First-principles data

Within GGA-PBEsol, delafossite CuScO2 in R-3m is found to have an E<sub>f</sub> of -2.4 eV/atom. Within r²SCAN, Mg<sub>4</sub>Hf<sub>4</sub>Cu<sub>3</sub>AgIn<sub>4</sub> in #215 is found to have an E<sub>f</sub> of -0.1 eV/atom. Within mBJ, Sr2NiWO6 in I4/m (-1% uniaxial strain along [001]) (remark: doubtful) is found to have a harmonic mean of the directional hole effective masses of 0.759 mₑ. NbAg<sub>4</sub> in #166 was studied in r²SCAN, where its D(E) averaged from about 0.2 eV below to about 0.2 eV above E<sub>F</sub> equals 0.493 states/eV per atom. NaZrPO5 in C2/c was studied in DD-RSH-CAM, where its theoretical band gap equals 7.9 eV. Experimentally, LaIn3 (Pm-3m) has a formation enthalpy of -49.94 kcal/mol (AuCu3 type, 298 K, DTA). LaIn<sub>3</sub> in #221 was studied in GGA-PBEsol, where its E<sub>f</sub> equals -0.5 eV/atom. Mg<sub>3</sub>Cd<sub>3</sub>Se<sub>2</sub>Te<sub>4</sub> in #156 was studied in HSE12s, where its theoretical band gap equals 1.8 eV. Y<sub>2</sub>VNiO<sub>6</sub> in #148 was studied in r²SCAN (remark: doubtful), where its E<sub>f</sub> equals -3.0 eV/atom. Within HSE, RhCu2Al4 in C2/m is found to have an E<sub>f</sub> of -0.3 eV/atom. Within PET-MAD-S 1.6 (machine-learned potential), K<sub>4</sub>OBr<sub>2</sub> in #139 (+3% uniaxial deformation along [110], cell otherwise fixed) is found to have an energy relative to the unstrained structure of 2.302 meV/atom and a σ<sub>uniaxial</sub> (tensile > 0) of 0.770 GPa. Cd<sub>6</sub>Se<sub>4</sub>TeS in #21 was studied in GGA-PBEsol, where its E<sub>f</sub> equals -0.5 eV/atom. Within r²SCAN, Ni<sub>3</sub>Ag in #221 is found to have a theoretical band gap of 0.0 eV. VFeCo6 in P-6m2 was studied in GGA-PBEsol (remark: doubtful), where its E<sub>f</sub> equals 0.0 eV/atom. As measured, La2Cu2O5 (Pbam) has a volume of 12.52 Å³/atom (296 K, diffraction). Within HSE, La<sub>2</sub>Cu<sub>2</sub>O<sub>5</sub> in #84 is found to have an average volume per atom of 14 Å³ per atom. Within GGA-PBEsol, CsAlAsH in #156 ((0001) in-plane biaxial strain of +2.4%) is found to have an average electron effective mass of 0.16 mₑ. Within GGA-PBEsol, V<sub>3</sub>Fe<sub>4</sub> in #139 (remark: doubtful) is found to have a magnetization M of 0.9 μB/atom.